TaNI in Pmmn by r2SCAN+rVV10 → formation energy -0.94 eV per atom
Sn2La7Sb5 in I4/mmm by r2SCAN+rVV10 → computed band gap 0.00 eV
ordered Zr0.5Ti1.5As in I4mm by phonons alone in r2SCAN, at 300 K → mean free path of electrons at 300 K in r2SCAN 5.5 nm
LuBr2F in Immm by DFT (r2SCAN) → highest vibration at Γ, without the longitudinal shift 423 cm⁻¹, strongest Raman line between 120 and 400 cm⁻¹ 163 cm⁻¹, scattering efficiency of the strongest Raman line between 120 and 400 cm⁻¹ 125.0 10⁻⁹ per cm and steradian, scattering efficiency of all the Raman lines between 120 and 400 cm⁻¹, longitudinal ones aside 126.1 10⁻⁹ per cm and steradian, share of the strongest Raman line between 120 and 400 cm⁻¹ in the spectrum's area 47 %
CdSnAs2 in R-3m by r2SCAN+rVV10 → density 7.04 g/cm³, energy above competing phases 133 meV/atom, cohesive energy 2.78 eV/atom, states at Fermi level 0.54 per eV per atom [measured: CdSnAs2 (chalcopyrite, I-42d): density = 5.72 g/cm³]
Bi2NdNa3 in P-3m1 by r2SCAN+rVV10 (remark: 4f moments left out) → net magnetic moment 0.00 μB per atom
Mo3Mg2O8 in P63mc by DFT (r2SCAN) → net magnetic moment 0.00 μB per atom
ordered MnSe0.8S0.2 in R-3m by hybrid DFT (HSE06) → computed band gap 2.36 eV
SnThTl2Te4 in C2/m by DFT (r2SCAN) → electronic permittivity 12.03
WS4 in C2 by r2SCAN+D4 → volume 21.0 Å³ per atom
Sr2Sb2O2Se3 in C2/c, gap: HSE06, wavelength: 589, thickness: 500 by HSE06 (with r2SCAN's spin-orbit coupling added) → computed band gap with spin-orbit coupling 1.59 eV, computed excess of the least direct gap over the band gap with spin-orbit coupling 0.06 eV [measured: Sr2Sb2O2Se3 (P21/c): optical gap = 1.72 eV (at an unstated temperature, by diffuse reflectance, on a powder)]
SrNaP in P-62m by DD-r2SCANH with spin-orbit coupling → computed band gap 2.49 eV